Calculations on hexagonal Ir2Sr3O8 (#174) (temperature: 300) with Boltzmann equation in the hybrid HSE06 (remark: without scattering by spins) yield an average lattice thermal conductivity at 300 K from the Boltzmann transport equation (HSE06) of 5.85 W/(m·K), a smallest principal value of the lattice thermal conductivity tensor at 300 K (HSE06) of 3.04 W/(m·K) and a ratio of the largest to the smallest principal lattice thermal conductivity at 300 K calculated with the HSE06 hybrid functional of 3.8.
Calculations on tetragonal ZrSiO4 (#141) (temperature: 300) with Boltzmann equation in the hybrid HSE06 yield an average lattice thermal conductivity at 300 K from the Boltzmann transport equation (HSE06) of 20.85 W/(m·K), a phonon thermal conductivity κ_ph in the direction where it is lowest, from the Boltzmann equation with HSE06 at 300 K of 19.41 W/(m·K), a max/min LTC anisotropy at 300 K (DFT-HSE06 + BTE) of 1.22, a mean frequency-normalised phonon linewidth at 300 K from HSE06 Boltzmann transport of 0.90 % and a relative coherence contribution to the lattice thermal conductivity at 300 K (BTE, HSE06) of 1.94 %. Measurements on it find a thermal conductivity of 5.02 W/(m K) (zircon, ceramic, 298 K).
With Boltzmann equation in the hybrid HSE06, we obtain for triclinic TaAsO5 (#2) (temperature: 300) an average lattice thermal conductivity at 300 K from the Boltzmann transport equation (HSE06) of 13.84 W/(m·K), a smallest principal value of the lattice thermal conductivity tensor at 300 K (HSE06) of 10.8 W/(m·K), a max/min LTC anisotropy at 300 K (DFT-HSE06 + BTE) of 1.58, a mean frequency-normalised phonon linewidth at 300 K from HSE06 Boltzmann transport of 1.10 % and a relative coherence contribution to the lattice thermal conductivity at 300 K (BTE, HSE06) of 2.00 %.
With Boltzmann equation in the hybrid HSE06, we obtain for cubic Lu2CaO4 (#227) (temperature: 300) an average lattice thermal conductivity at 300 K from the Boltzmann transport equation (HSE06) of 14.85 W/(m·K), a phonon thermal conductivity κ_ph in the direction where it is lowest, from the Boltzmann equation with HSE06 at 300 K of 14.85 W/(m·K), a max/min LTC anisotropy at 300 K (DFT-HSE06 + BTE) of 1.00, a mean frequency-normalised phonon linewidth at 300 K from HSE06 Boltzmann transport of 1.79 % and a relative coherence contribution to the lattice thermal conductivity at 300 K (BTE, HSE06) of 3.40 %.
With Boltzmann equation in the hybrid HSE06, we obtain for triclinic Cu3K5O4 (#2) (temperature: 300) an average lattice thermal conductivity at 300 K from the Boltzmann transport equation (HSE06) of 0.76 W/(m·K), a phonon thermal conductivity κ_ph in the direction where it is lowest, from the Boltzmann equation with HSE06 at 300 K of 0.55 W/(m·K), a max/min LTC anisotropy at 300 K (DFT-HSE06 + BTE) of 1.80, a mean frequency-normalised phonon linewidth at 300 K from HSE06 Boltzmann transport of 6.17 % and a relative coherence contribution to the lattice thermal conductivity at 300 K (BTE, HSE06) of 40.66 %.
With Boltzmann equation in the hybrid HSE06, we obtain for trigonal AlSiAs (#156) (temperature: 300) an average lattice thermal conductivity at 300 K from the Boltzmann transport equation (HSE06) of 63.05 W/(m·K), a phonon thermal conductivity κ_ph in the direction where it is lowest, from the Boltzmann equation with HSE06 at 300 K of 49.73 W/(m·K), a max/min LTC anisotropy at 300 K (DFT-HSE06 + BTE) of 1.40, a mean frequency-normalised phonon linewidth at 300 K from HSE06 Boltzmann transport of 0.32 % and a relative coherence contribution to the lattice thermal conductivity at 300 K (BTE, HSE06) of 0.26 %.
With Boltzmann equation in the hybrid HSE06, we obtain for monoclinic Hf6Cs2O13 (#12) (temperature: 300) an average lattice thermal conductivity at 300 K from the Boltzmann transport equation (HSE06) of 4.58 W/(m·K), a phonon thermal conductivity κ_ph in the direction where it is lowest, from the Boltzmann equation with HSE06 at 300 K of 2.52 W/(m·K), a max/min LTC anisotropy at 300 K (DFT-HSE06 + BTE) of 2.69, a mean frequency-normalised phonon linewidth at 300 K from HSE06 Boltzmann transport of 1.64 % and a relative coherence contribution to the lattice thermal conductivity at 300 K (BTE, HSE06) of 6.36 %.
Calculations on ThAsH (P-6m2) (temperature: 300) with Boltzmann equation in the hybrid HSE06 yield an average lattice thermal conductivity at 300 K from the Boltzmann transport equation (HSE06) of 26.87 W/(m·K), a phonon thermal conductivity κ_ph in the direction where it is lowest, from the Boltzmann equation with HSE06 at 300 K of 24.15 W/(m·K), a max/min LTC anisotropy at 300 K (DFT-HSE06 + BTE) of 1.17, a mean frequency-normalised phonon linewidth at 300 K from HSE06 Boltzmann transport of 0.30 % and a relative coherence contribution to the lattice thermal conductivity at 300 K (BTE, HSE06) of 0.04 %.
With Boltzmann equation in the hybrid HSE06, we obtain for rhombohedral YLu3O6 (#146) (temperature: 300) an average lattice thermal conductivity at 300 K from the Boltzmann transport equation (HSE06) of 11.02 W/(m·K), a phonon thermal conductivity κ_ph in the direction where it is lowest, from the Boltzmann equation with HSE06 at 300 K of 10.58 W/(m·K), a max/min LTC anisotropy at 300 K (DFT-HSE06 + BTE) of 1.06, a mean frequency-normalised phonon linewidth at 300 K from HSE06 Boltzmann transport of 1.80 % and a relative coherence contribution to the lattice thermal conductivity at 300 K (BTE, HSE06) of 2.00 %.
With Boltzmann equation in the hybrid HSE06, we obtain for monoclinic BeNa2K2P2 (#12) (temperature: 300) an average lattice thermal conductivity at 300 K from the Boltzmann transport equation (HSE06) of 1.79 W/(m·K), a phonon thermal conductivity κ_ph in the direction where it is lowest, from the Boltzmann equation with HSE06 at 300 K of 1.47 W/(m·K), a max/min LTC anisotropy at 300 K (DFT-HSE06 + BTE) of 1.41, a mean frequency-normalised phonon linewidth at 300 K from HSE06 Boltzmann transport of 3.90 % and a relative coherence contribution to the lattice thermal conductivity at 300 K (BTE, HSE06) of 10.00 %.
With Boltzmann equation in the hybrid HSE06, we obtain for rhombohedral SnGeSi4 (#166) (temperature: 300) (remark: k-mesh untested) an average lattice thermal conductivity at 300 K from the Boltzmann transport equation (HSE06) of 38.11 W/(m·K), a smallest principal value of the lattice thermal conductivity tensor at 300 K (HSE06) of 15.64 W/(m·K) and a ratio of the largest to the smallest principal lattice thermal conductivity at 300 K calculated with the HSE06 hybrid functional of 3.2.
Calculations on Be2NiO3 (P42/mmc) (temperature: 300) with Boltzmann equation in the hybrid HSE06 yield an average lattice thermal conductivity at 300 K from the Boltzmann transport equation (HSE06) of 129.03 W/(m·K), a phonon thermal conductivity κ_ph in the direction where it is lowest, from the Boltzmann equation with HSE06 at 300 K of 52.08 W/(m·K), a max/min LTC anisotropy at 300 K (DFT-HSE06 + BTE) of 3.22, a mean frequency-normalised phonon linewidth at 300 K from HSE06 Boltzmann transport of 0.22 % and a relative coherence contribution to the lattice thermal conductivity at 300 K (BTE, HSE06) of 0.25 %.
Calculations on triclinic SnAu2CdS4 (#2) (temperature: 300) with Boltzmann equation in the hybrid HSE06 yield an average lattice thermal conductivity at 300 K from the Boltzmann transport equation (HSE06) of 3.24 W/(m·K), a phonon thermal conductivity κ_ph in the direction where it is lowest, from the Boltzmann equation with HSE06 at 300 K of 2.01 W/(m·K), a max/min LTC anisotropy at 300 K (DFT-HSE06 + BTE) of 2.56, a mean frequency-normalised phonon linewidth at 300 K from HSE06 Boltzmann transport of 2.73 % and a relative coherence contribution to the lattice thermal conductivity at 300 K (BTE, HSE06) of 6.04 %.
With Boltzmann equation in the hybrid HSE06, we obtain for tetragonal NiMgO2 (#123) (temperature: 300) (remark: without scattering by spins) an average lattice thermal conductivity at 300 K from the Boltzmann transport equation (HSE06) of 42.81 W/(m·K), a smallest principal value of the lattice thermal conductivity tensor at 300 K (HSE06) of 40.0 W/(m·K) and a max/min LTC anisotropy at 300 K (DFT-HSE06 + BTE) of 1.11.
Calculations on CaTa2O4 (Pbcm) (temperature: 300) with Boltzmann equation in the hybrid HSE06 yield an average lattice thermal conductivity at 300 K from the Boltzmann transport equation (HSE06) of 35.21 W/(m·K), a phonon thermal conductivity κ_ph in the direction where it is lowest, from the Boltzmann equation with HSE06 at 300 K of 10.70 W/(m·K), a max/min LTC anisotropy at 300 K (DFT-HSE06 + BTE) of 4.48, a mean frequency-normalised phonon linewidth at 300 K from HSE06 Boltzmann transport of 0.53 % and a relative coherence contribution to the lattice thermal conductivity at 300 K (BTE, HSE06) of 0.82 %.
Calculations on monoclinic BeSiO3 (#9) (temperature: 300, grain: 20) with Boltzmann equation in the hybrid HSE06 yield an average lattice thermal conductivity at 300 K from the Boltzmann transport equation (HSE06) of 25.69 W/(m·K), a phonon thermal conductivity κ_ph in the direction where it is lowest, from the Boltzmann equation with HSE06 at 300 K of 20.99 W/(m·K), a max/min LTC anisotropy at 300 K (DFT-HSE06 + BTE) of 1.56, a mean frequency-normalised phonon linewidth at 300 K from HSE06 Boltzmann transport of 0.95 %, a relative coherence contribution to the lattice thermal conductivity at 300 K (BTE, HSE06) of 0.99 % and a κ_l,avg (HSE06, T = 300 K, grain size 20 nm) of 7.9 W/(m·K).
Calculations on monoclinic Ta4Cu2O11 (#15) (temperature: 300) with Boltzmann equation in the hybrid HSE06 yield an average lattice thermal conductivity at 300 K from the Boltzmann transport equation (HSE06) of 2.54 W/(m·K), a mean frequency-normalised phonon linewidth at 300 K from HSE06 Boltzmann transport of 3.00 % and a relative coherence contribution to the lattice thermal conductivity at 300 K (BTE, HSE06) of 25.59 %.
Calculations on wurtzite GaN (temperature: 300, grain: 20) with Boltzmann equation in the hybrid HSE06 yield an average lattice thermal conductivity at 300 K from the Boltzmann transport equation (HSE06) of 235.05 W/(m·K), a phonon thermal conductivity κ_ph in the direction where it is lowest, from the Boltzmann equation with HSE06 at 300 K of 231.85 W/(m·K), a max/min LTC anisotropy at 300 K (DFT-HSE06 + BTE) of 1.02, a mean frequency-normalised phonon linewidth at 300 K from HSE06 Boltzmann transport of 0.18 %, a relative coherence contribution to the lattice thermal conductivity at 300 K (BTE, HSE06) of 0.02 % and a κ_l,avg (HSE06, T = 300 K, grain size 20 nm) of 21.4 W/(m·K). Experimentally, it has a thermal conductivity of 210 W/(m K) (300 K).
Calculations on hexagonal Al4HfC4 (#186) (temperature: 300) with Boltzmann equation in the hybrid HSE06 yield an average lattice thermal conductivity at 300 K from the Boltzmann transport equation (HSE06) of 19.29 W/(m·K), a phonon thermal conductivity κ_ph in the direction where it is lowest, from the Boltzmann equation with HSE06 at 300 K of 8.65 W/(m·K), a max/min LTC anisotropy at 300 K (DFT-HSE06 + BTE) of 2.85, a mean frequency-normalised phonon linewidth at 300 K from HSE06 Boltzmann transport of 1.02 % and a relative coherence contribution to the lattice thermal conductivity at 300 K (BTE, HSE06) of 1.17 %.
Calculations on trigonal SnMnGeO6 (#149) (temperature: 300) with Boltzmann equation in the hybrid HSE06 (remark: without scattering by spins) yield an average lattice thermal conductivity at 300 K from the Boltzmann transport equation (HSE06) of 28.88 W/(m·K), a phonon thermal conductivity κ_ph in the direction where it is lowest, from the Boltzmann equation with HSE06 at 300 K of 28.45 W/(m·K) and a max/min LTC anisotropy at 300 K (DFT-HSE06 + BTE) of 1.02.
With Boltzmann equation in the hybrid HSE06, we obtain for half-Heusler HfCoSb (F-43m) (temperature: 300) an average lattice thermal conductivity at 300 K from the Boltzmann transport equation (HSE06) of 23.39 W/(m·K), a phonon thermal conductivity κ_ph in the direction where it is lowest, from the Boltzmann equation with HSE06 at 300 K of 23.39 W/(m·K), a max/min LTC anisotropy at 300 K (DFT-HSE06 + BTE) of 1.00, a mean frequency-normalised phonon linewidth at 300 K from HSE06 Boltzmann transport of 0.45 % and a relative coherence contribution to the lattice thermal conductivity at 300 K (BTE, HSE06) of 0.29 %. Measurements on it find a thermal conductivity of 12 W/(m K) (half-Heusler, 298 K).
With Boltzmann equation in the hybrid HSE06, we obtain for orthorhombic GeAs (#55) (temperature: 300) an average lattice thermal conductivity at 300 K from the Boltzmann transport equation (HSE06) of 16.22 W/(m·K), a phonon thermal conductivity κ_ph in the direction where it is lowest, from the Boltzmann equation with HSE06 at 300 K of 4.48 W/(m·K), a max/min LTC anisotropy at 300 K (DFT-HSE06 + BTE) of 7.93, a mean frequency-normalised phonon linewidth at 300 K from HSE06 Boltzmann transport of 0.39 % and a relative coherence contribution to the lattice thermal conductivity at 300 K (BTE, HSE06) of 0.36 %.
With Boltzmann equation in the hybrid HSE06, we obtain for Be2TeSe (I-42d) (temperature: 300) an average lattice thermal conductivity at 300 K from the Boltzmann transport equation (HSE06) of 46.54 W/(m·K), a phonon thermal conductivity κ_ph in the direction where it is lowest, from the Boltzmann equation with HSE06 at 300 K of 46.04 W/(m·K), a max/min LTC anisotropy at 300 K (DFT-HSE06 + BTE) of 1.03, a mean frequency-normalised phonon linewidth at 300 K from HSE06 Boltzmann transport of 0.20 % and a relative coherence contribution to the lattice thermal conductivity at 300 K (BTE, HSE06) of 0.00 %.
Calculations on Y5NbMo2O16 (P2/c) (temperature: 300) with Boltzmann equation in the hybrid HSE06 yield an average lattice thermal conductivity at 300 K from the Boltzmann transport equation (HSE06) of 1.95 W/(m·K), a phonon thermal conductivity κ_ph in the direction where it is lowest, from the Boltzmann equation with HSE06 at 300 K of 1.62 W/(m·K), a max/min LTC anisotropy at 300 K (DFT-HSE06 + BTE) of 1.51, a mean frequency-normalised phonon linewidth at 300 K from HSE06 Boltzmann transport of 3.27 % and a relative coherence contribution to the lattice thermal conductivity at 300 K (BTE, HSE06) of 37.93 %.